Simulation summary

Task: estimate the GGA-PBE result for a (0001) thin film of Sc₂O₃ (approximately 7 Å thick, with S on the outermost O sites).
Answer: N(E) within ~0.2 eV of EF 0.220 states/eV per atom

Q: What does MACE-MPA-0 (machine-learned potential) give for a neutral In-on-Al antisite defect in In₃GaAl₂P₆ in P4̄m2, tetragonal (24-atom supercell, elemental reference states)?
A: The defect formation enthalpy ΔHf is 0.85 eV.

Task: estimate the r²SCAN result for Li incorporated on the Zn sublattice in ScZnAlO₄ in R3m, rhombohedral (-3% biaxial strain in the (0001) plane (indexed on the ordered cell), 1 in 4) (remark: doubtful).
Answer: calculated width of the largest electronic gap close to EF 4.268 eV

Q: What does GGA-PBE give for the (100) HfCoNiSi₂ surface in I4̄m2, tetragonal (thickness t = 3.7 Å)?
A: The γ_surf is 2.08 J m-2.

Task: estimate the SevenNet-0 (machine-learned potential) result for Ga3PO7 in R3m.
Answer: average volume per atom 11.5 Å³/atom
Measurements on Ga3PO7 (R3m) find a volume of 11.06 Å³/atom (293 K, diffraction).

Q: What does r²SCAN give for the (112̄0) In₅NAs₄ surface in R3m, rhombohedral (thickness t = 8.5 Å)?
A: The conduction band minimum below the vacuum level is 4.47 eV.

Task: estimate the MACE-MPA-0 (machine-learned potential) result for Fe₃PtNi₂ in C2/m, monoclinic.
Answer: average volume per atom 12.3 Å³/atom

Q: What does SevenNet-l3i5+D3(BJ) (machine-learned potential) give for a two-dimensional crystal of InGaSe₂ in P6₃mc, hexagonal (thickness 1 layer)?
A: The energy of cleavage is 0.29 J m-2.

Q: What does GGA-PBE give for Ti incorporated on the Ta sublattice in Ta₂O₅ in Cmmm, orthorhombic (site fraction 1/8)?
A: The a-axis length is 3.862 angstrom, the b is 13.09 angstrom, the lattice parameter c is 3.879 angstrom, the mean dopant-site bond length (CN = 6) is 1.999 angstrom and the ΔV/V (per-atom volumes) is -0.661 %.

Q: What does GGA-PBEsol give for the (010) surface of MgSi in P-1 (17.3 Å film)?
A: The mean nearest-neighbour (NN) spacing is 2.564 angstrom, the slab thickness between the outermost nuclei is 16.49 angstrom and the shortest interatomic distance is 2.384 angstrom.

Task: estimate the r²SCAN result for a neutral Ge vacancy (next to 1 Mo, 5 Si and 4 W) in WMoGe₂Si₂ in P4mm, tetragonal (24-atom supercell).
Answer: N(E) within ~0.4 eV of EF 0.354 states/eV per atom

Task: estimate the WC result for SnSi2Ge3 in P3m1 (remark: doubtful).
Answer: N(E) within ~0.2 eV of EF 0.042 states/eV per atom

Q: What does r2SCAN+rVV10 give for a neutral F vacancy (site 1 of 3) in RbKAl₂F₈ in Cmmm, orthorhombic (24-atom supercell, elemental reference states) (remark: doubtful: it includes the strain energy of another functional's geometry)?
A: The defect formation enthalpy ΔHf is 7.09 eV.

Task: estimate the r²SCAN result for a two-dimensional crystal of SnZnSe₂ in R3m, rhombohedral (thickness 1 layer).
Answer: calculated bandgap energy 1.47 eV

Task: estimate the GGA-PBEsol result for the (001) face-centered cubic Pb surface (thickness t = 9.8 Å).
Answer: mean nearest-neighbour (NN) spacing 3.364 angstrom, slab thickness between the outermost nuclei 7.254 angstrom and shortest interatomic distance 3.364 angstrom

Q: What does GGA-PBEsol give for AuCuAl₂ in P2₁/m, monoclinic (remark: without LO-TO splitting)?
A: The maximum zone-center phonon frequency (no LO-TO splitting) is 358 cm^-1.

Q: What does r2SCAN+D3(BJ) give for a two-dimensional crystal of ThTe₂I₂ in C2/m, monoclinic (2 layers thick)?
A: The conduction band minimum below the vacuum level is 4.26 eV.

Q: What does GGA-PBEsol give for the (110) Mg₂CdO₃ surface in I4/mmm, tetragonal (thickness t = 4.4 Å)?
A: The conduction band minimum below the vacuum level is 3.24 eV.

Q: What does GGA-PBEsol give for vanadium incorporated on the Ti sublattice in anatase TiO₂ (10% V doping, +0.75% biaxial strain in the (001) plane)?
A: The a-axis length is 3.801 angstrom, the lattice parameter c is 9.420 angstrom, the mean dopant-site bond length (CN = 6) is 1.918 angstrom and the ΔV/V (per-atom volumes) is -0.630 %.

Q: What does r²SCAN give for Br incorporated on the S sublattice (site 3 of 3) in NbWS₃Se in P3m1, trigonal (8.33% Br doping)?
A: The N(E) within ~0.4 eV of EF is 0.305 states/eV per atom.

Q: What does HSEsol give for Mo incorporated on the W sublattice in a sheet of WTe₂ (site fraction 1/12)?
A: The calculated width of the largest electronic gap close to EF is 1.513 eV and the calculated HOMO-LUMO gap is 1.513 eV.

Task: estimate the optB88-vdW result for Cl substituting for S in Janus PtSSe in P3m1 (1 in 9).
Answer: N(E) within ~0.4 eV of EF 0.247 states/eV per atom

Task: estimate the r²SCAN result for Ir₂PdNiSi₄ in Pm, monoclinic (remark: doubtful: it includes the strain energy of another functional's geometry).
Answer: formation enthalpy -0.62 eV atom⁻¹

Task: estimate the PBE+D3(BJ) result for a two-dimensional crystal of NbSSe in Pm, monoclinic (thickness 1 layer).
Answer: E_vac − EF 5.77 eV

Task: estimate the DFT-LDA result for a neutral Pb vacancy in rucklidgeite (PbBi₂Te₄) (28-atom supercell, elemental reference states) (remark: doubtful: it includes the strain energy of another functional's geometry).
Answer: defect formation enthalpy ΔHf 2.25 eV

Q: What does PET-OMAD-S (machine-learned potential) give for K₃NaCu₄Mo₄N₈ in I4̄m2, tetragonal (remark: doubtful: the cell and its end members may not have kept one structure)?
A: The excess enthalpy over a mechanical mixture of P4̄m2 KCuMoN₂ and P4̄m2 NaCuMoN₂ is 4.352 meV atom⁻¹.

Q: What does GGA-PBEsol give for Heusler Co₂MnGa in Fm3̄m, cubic?
A: The N(E) within ~0.2 eV of EF is 0.575 states/eV per atom, the mean Fermi speed is 1.914 10⁵ m/s, the electron spin polarization in an energy window around EF is 68.62 % and the maximum atom-resolved spin moment is 2.602 μ_B.
When Co2MnGa (Fm-3m) is measured, the ordered moment is 3 μB (L21, for Mn).

Task: estimate the HSE result for BiSbScFeO₆ in R3, rhombohedral (remark: doubtful: it includes the strain energy of another functional's geometry).
Answer: excess enthalpy over a mechanical mixture of R3 Bi₂ScFeO₆ and R3 Sb₂ScFeO₆ 15.34 meV atom⁻¹

Task: estimate the GGA-PBE result for B31 NiSi.
Answer: N(E) within ~0.2 eV of EF 0.293 states/eV per atom

Q: What does GGA-PBE give for the (100) PdNiGeSi surface in Pmn2₁, orthorhombic (thickness t = 10.3 Å)?
A: The N(E) within ~0.2 eV of EF is 0.364 states/eV per atom.

Task: estimate the r²SCAN result for CoTiO3 in R-3.
Answer: maximum atom-resolved spin moment 2.538 μ_B
In experiments on it, the ordered moment is 3.08 μB (ilmenite, for Co, 1.5 K, neutron powder diffraction).

Task: estimate the GGA-PBE result for C substituting for N (next to 2 In, 2 Sc and 2 Y) in YSc2InN4 in Pmmm (1 in 16) (remark: doubtful: the moment doesn't fit the electron count, so bands are partly filled on this k-mesh).
Answer: net spin magnetic moment per cell 0.625 μ_B and maximum atom-resolved spin moment 0.244 μ_B